Simulation summary

Within DFT (LDA), the HgGeSe(110) surface (space group Pmn2<sub>1</sub>, No. 31) (6.6 Å film) (remark: doubtful: it includes the strain energy of another functional's geometry) is found to have a surface formation energy of 0.31 J m-2.
Within DFT (LDA), a neutral Ni<sub>Al</sub> center (10-fold site) in MgNi<sub>4</sub>Al<sub>8</sub> (space group C2/m, No. 12) (26-atom cell, from the pure elements) (remark: doubtful: it includes the strain energy of another functional's geometry) is found to have an E<sub>f</sub> of -0.30 eV.
Within DFT-HSE06, Co substituting for Au (site 2 of 2) in CsAuF4 (space group C2/m) (1 in 4) (remark: doubtful: the run may have ended in a false, metastable or unconverged electronic or spin state) is found to have a calculated largest energy gap near the Fermi level of 3.550 eV, a calculated HOMO-LUMO gap of 3.550 eV, a total magnetization of the cell of 2 μB and a highest spin moment of any atom of 1.952 μB.
Within DFT-PBEsol, the (110) surface of NbW (space group P4/nmm) (11.2 Å film) is found to have a calculated E<sub>g</sub> of 0.00 eV.
Lu substituting for Sc in ScCuGa2 (space group P4/mmm) (1 in 8) was studied in DFT-r2SCAN, where its substitution energy equals 0.26 eV.
Within DFT-HSE06, Li<sub>2</sub>HgSiSe<sub>4</sub> (space group I-42m, No. 121) is found to have a volume per atom of 24.0 A^3/atom.
Within DFT-HSE06, a neutral H interstitial in V3P (space group I-4) (32-atom cell) is found to have an electronic density of states near the Fermi level (within about 0.4 eV) of 0.480 states/eV per atom.
Within DFT-PBEsol, a neutral Zr<sub>i</sub> center in Zr<sub>4</sub>ZnGa (space group I422, No. 97) (24-atom cell, from the pure elements) is found to have an E<sub>f</sub> of 3.80 eV.
Within DFT-PBEsol, a Ca<sub>Y</sub> center in Sr<sub>3</sub>YRhO<sub>6</sub> (space group R-3c, No. 167) (1 in 4) is found to have a length of lattice vector a of 9.682 angstrom, a unit cell dimension c of 11.28 angstrom, an average distance from the dopant site to its 6 nearest neighbors of 2.314 angstrom and an atomic volume change ΔΩ/Ω<sub>0</sub> of -0.098 %.
Cl substituting for O (site 1 of 2) in WV2O6 (space group P42/mnm) (1 in 24) was studied in DFT-r2SCAN, where its electronic density of states near the Fermi level (within about 0.4 eV) equals 0.281 states/eV per atom, its spin polarisation in the vicinity of the Fermi level equals 96.02 %, its total magnetization of the cell equals 17 μB and its highest spin moment of any atom equals 1.682 μB.
Within DFT-HSE06, a neutral Al<sub>i</sub> center in CsH<sub>4</sub>AlO<sub>2</sub>F<sub>4</sub> (space group C2/c, No. 15) (24-atom cell) is found to have a calculated largest energy gap near the Fermi level of 3.454 eV, a calculated HOMO-LUMO gap of 2.359 eV and a total magnetization of the cell of 1 μB.
A Bi<sub>Se</sub> center in MgZn<sub>5</sub>S<sub>5</sub>Se (space group P3m1, No. 156) (1 in 4) was studied in DFT-PBEsol, where its substitution energy equals 2.94 eV.
the δ-Pd<sub>2</sub>Al<sub>3</sub>(11-20) surface (space group P-3m1, No. 164) (8.4 Å film) was studied in DFT-r2SCAN, where its WF equals 4.77 eV.
Within DFT-r2SCAN, the LaPtBN(100) surface (space group P4/nmm, No. 129) (5.7 Å film) (remark: doubtful) is found to have an electronic density of states near the Fermi level (within about 0.2 eV) of 0.348 states/eV per atom.
Within r²SCAN+D3(BJ), a sheet of monoclinic VTe2 (space group C2/m) (1 layer) is found to have an electronic density of states near the Fermi level (within about 0.2 eV) of 0.353 states/eV per atom, a spin polarisation in the vicinity of the Fermi level of 53.08 % and a highest spin moment of any atom of 1.621 μB.
Within r²SCAN+D3(BJ), TaNbCl6Br2 (space group C2) is found to have a ΔE<sub>f</sub> of -1.51 eV atom⁻¹.
The (10-10) surface of RuCo3 (space group P-3m1) (8.9 Å film) was studied in SevenNet-0 (machine-learned potential), where its surface formation energy equals 2.25 J m-2.
Within HSE06+D3(BJ), a Br<sub>I</sub> center in ZrVI<sub>6</sub> (space group P-31m, No. 162) (1 in 18) (remark: not the ground state; doubtful: it includes the strain energy of another functional's geometry) is found to have a substitution energy of -0.39 eV.
Within DFT-r2SCAN, In<sub>3</sub>La<sub>2</sub>YGa<sub>3</sub> (space group Amm2, No. 38) is found to have a theoretical density of 6.824 g/cm^3, a mean NN distance of 2.903 angstrom, a length of lattice vector a of 4.511 angstrom, a b-axis lattice constant of 13.02 angstrom, a unit cell dimension c of 7.624 angstrom and an average distance from Y to its 11 nearest neighbors of 3.312 angstrom.
Within HSEsol, a 2D sheet of CuAsF<sub>5</sub> (space group C2/c, No. 15) (1 layer) (remark: not the ground state) is found to have a calculated E<sub>g</sub> of 3.56 eV.
Within rVV10, a neutral H<sub>i</sub> center in CoC<sub>4</sub>N<sub>2</sub>H<sub>8</sub>O<sub>4</sub> (space group C2/m, No. 12) (38-atom cell) is found to have a total magnetization of the cell of 5 μB and a highest spin moment of any atom of 2.377 μB.
Within DFT-r2SCAN, a Ni<sub>Pt</sub> center (site 1 of 3) in La<sub>2</sub>Pt<sub>4</sub>Al<sub>3</sub>Si (space group P-4m2, No. 115) (1 in 16) is found to have a length of lattice vector a of 4.334 angstrom, a unit cell dimension c of 10.16 angstrom, an average distance from the dopant site to its 4 nearest neighbors of 2.454 angstrom and an atomic volume change ΔΩ/Ω<sub>0</sub> of -0.464 %.
A neutral P<sub>Mn</sub> center in SrMnP (space group P4/nmm, No. 129) (24-atom cell, from the pure elements) was studied in DFT-HSE06 (remark: doubtful: it includes the strain energy of another functional's geometry), where its E<sub>f</sub> equals -0.24 eV.
Cu<sub>2</sub>Ag<sub>2</sub>Al<sub>3</sub> (space group P1, No. 1) was studied in DFT-r2SCAN, where its bulk modulus equals 114 GPa.
the Sc<sub>5</sub>S<sub>2</sub>(110) surface (space group C2/c, No. 15) (11.0 Å film) was studied in DFT-HSE06 (remark: doubtful: it includes the strain energy of another functional's geometry), where its surface formation energy equals 1.36 J m-2.
Bi5SbS4Te5 (space group Cm) was studied in r²SCAN+D3(BJ), where its volume per atom equals 30.9 A^3/atom.
Within DFT-r2SCAN, orthorhombic Ti<sub>3</sub>Sn is found to have a length of lattice vector a of 5.733 angstrom, a b-axis lattice constant of 10.49 angstrom, a unit cell dimension c of 4.735 angstrom, a theoretical density of 6.117 g/cm^3, a mean NN distance of 2.819 angstrom and an average distance from Sn to its 12 nearest neighbors of 2.940 angstrom. In experiments on it, a = 5.87, b = 10.37, c = 4.76 Å (93 K, powder X-ray diffraction, on the paper's own axes). In experiments on Ti3Sn (P63/mmc), the density is 6 g/cm³.
Within AM05, VZrCN (space group R-3m, No. 166) is found to have an electronic density of states near the Fermi level (within about 0.4 eV) of 0.478 states/eV per atom.
BeCd2Te3 (space group Cmc21) was studied in DFT-r2SCAN, where its m<sub>h</sub>* (harmonic average over directions) equals 0.305 m₀.
Within HSE06+D3(BJ), Si substituting for In (site 4 of 4) in In4Se3S (space group Pmm2) (1 in 16) (remark: doubtful: a missing or small moment may come from starting with too little spin, or none) is found to have a total magnetization of the cell of 0.000 μB and a highest spin moment of any atom of 0.000 μB.
Within r²SCAN+rVV10, the IrCo<sub>2</sub>NiGa<sub>4</sub>(11-20) surface (space group R-3m, No. 166) (10.3 Å film) is found to have an electronic density of states near the Fermi level (within about 0.2 eV) of 0.357 states/eV per atom, a spin polarisation in the vicinity of the Fermi level of -7.73 % and a highest spin moment of any atom of 1.505 μB.
Ga substituting for Cu in ilmenite-type CuVO3 (space group R-3) (1 in 8) was studied in DFT-r2SCAN, where its length of lattice vector a equals 4.959 angstrom, its unit cell dimension c equals 13.88 angstrom, its average distance from the dopant site to its 6 nearest neighbors equals 2.013 angstrom and its atomic volume change ΔΩ/Ω<sub>0</sub> equals -0.402 %.